## zircon-type HoVO4
HSE06 results
remark: 4f levels left out
theoretical minimum vertical gap between the valence and conduction bands: 4.48 eV
observed: band gap = 3.79 eV (optical absorption)

## CsAsO2 in C2/c
HSE06 results
theoretical minimum vertical gap between the valence and conduction bands: 4.00 eV